DFT results

Crystal  Space group  Case  Theory  Remark  Result  measured
hexagonal BaPt$_{3}$Au$_{2}$  #191  (11$\bar{2}$0) face  r2SCAN  -  surface energy per unit area 1.3 J/m^2  -
monoclinic CaTe$_{2}$O$_{5}$  #14  -  r2SCAN  without LO-TO splitting  highest-frequency Γ mode without LO–TO splitting 796 cm^-1  -
triclinic Sr$_{2}$NiTeO$_{6}$  #2  -  HSE06  -  calculated minimum direct energy gap 3.98 eV; crystallographic density D$_{x}$ 6.14 g/cc; energy relative to competing phases -26 meV/atom  Sr2NiTeO6 (C2/m): optical gap 3.97 eV (at room temperature, by diffuse reflectance, on a powder); Sr2NiTeO6 (monoclinic distorted perovskite, C2/m): density 6.15 g/cm³ (X-ray density, X-ray diffraction)
triclinic Ca$_{7}$Sc$_{16}$RhSe$_{32}$  #2  -  HSEsol  -  crystallographic density D$_{x}$ 4.44 g/cc; energy relative to competing phases 42 meV/atom  -
tetragonal FePd$_{4}$  #87  -  r2SCAN  -  magnetic moment per atom 0.9 μB per atom  -
rhombohedral InNbO$_{3}$  #148  ion: Cu, by: interstitial, directions: 1  r²SCAN (on a learned potential's structures, which DFT didn't relax again where its forces were small, with any size correction from that potential's own relaxations)  here with no correction for the supercell's size  diffusion barrier of interstitial copper along the most favourable path 0.775 eV  -
tetragonal CdIn$_{2}$GeN$_{4}$  #121  -  r2SCAN  -  r2SCAN-calculated ε$_{inf}$ 7.60  -
tetragonal Ba$_{3}$Ho$_{2}$O$_{5}$Cl$_{2}$  #139  -  HSE06  4f levels left out  calculated minimum direct energy gap 5.16 eV; calculated band-gap energy (incl. SOC) 5.04 eV  -